First-principles data

Compound  Symmetry  Case  Theory  Result  measured
C<sub>18</sub>H<sub>14</sub>N<sub>2</sub>O<sub>2</sub>S<sub>2</sub>  #14  -  LDA  theoretical smallest direct gap 1.966 eV  optical gap = 2.46 eV (diffuse reflectance)
Xe  #229  external pressure of 0.5 GPa  QSGW  theoretical smallest direct gap 10.08 eV; median energy of the optical transitions 13.80 eV  Xe (solid, Fm-3m) at ambient pressure: band gap = 9.3 eV (55 K)
Nb<sub>2</sub>TaCa<sub>4</sub>LiO<sub>12</sub>  #139  -  evGW@r²SCAN  theoretical smallest direct gap 5.097 eV  -
GeSe2  C2/c  -  HSE  theoretical smallest direct gap 1.000 eV  GeSe2 (P21/c): band gap = 2.5 eV (crystalline)